DFT results

MnCoB2 [Pmn21], under uniaxial strain of +1% in the [100] direction; revPBE; electronic density of states near the Fermi level (within about 0.2 eV) 0.495 states/eV per atom; spin polarisation in the vicinity of the Fermi level -50.09 %; maximum site-projected spin moment 1.640 μ_B
L12 PtFe3; DFT (r2SCAN); electronic density of states near the Fermi level (within about 0.2 eV) 0.959 states/eV per atom; spin polarisation in the vicinity of the Fermi level -78.86 %; maximum site-projected spin moment 3.042 μ_B; vs observed: ordered moment 2.7 μB (for Fe)
cubic rhenium trioxide, +1.5% equibiaxial strain in (110); DFT (PBEsol) (remark: doubtful); electronic density of states near the Fermi level (within about 0.2 eV) 0.227 states/eV per atom
Cd3BiSbAs2 [P-6m2]; DFT (PBEsol); electronic density of states near the Fermi level (within about 0.2 eV) 0.232 states/eV per atom